Computed values

compound & space group & functional & volume per atom [A^3/atom] & expt. \\
\hline
rhombohedral MoTeSe & R3m, no. 160 & optB88-vdW & 23.5 & - \\
monoclinic Co₂Fe₃Se₁₃ & P2₁/m, no. 11 & r2SCAN meta-GGA & 18.6 & - \\
tetragonal BaAgCuAlSe₄ & I4̄, no. 82 & r2SCAN+rVV10 & 24.6 & - \\
LiNi4O8 & C2/m & r2SCAN+U & 10.2 & - \\
rhombohedral Sr₂Eu(PO₄)₂ & R3̄m, no. 166 & r2SCAN+rVV10 & 12.6 & - \\
orthorhombic Pa₂CoB₁₀ & Pbam, no. 55 & r2SCAN meta-GGA & 9.6 & - \\
orthorhombic lead metagermanate & Cmc2₁, no. 36 & r2SCAN meta-GGA & 16.3 & PbGeO3 (R-3): volume = 17.08 Å³/atom (293 K, diffraction) \\
monoclinic ordered Mg₀.₅Hg₀.₂₅Zn₀.₂₅Sb & Pc, no. 7 & r2SCAN meta-GGA & 27.7 & - \\
monoclinic MgTi₂Ta₂N₆ & C2/m, no. 12 & r2SCAN meta-GGA & 10.6 & - \\
CuTe5 & Cmcm & r2SCAN+rVV10 & 28.6 & - \\
trigonal K₂YO₂ & P3̄m1, no. 164 & r2SCAN meta-GGA & 22.0 & - \\
rhombohedral (NH₄)₃CsGe₄Br₁₂ & R3, no. 146 & r2SCAN+rVV10 & 21.3 & - \\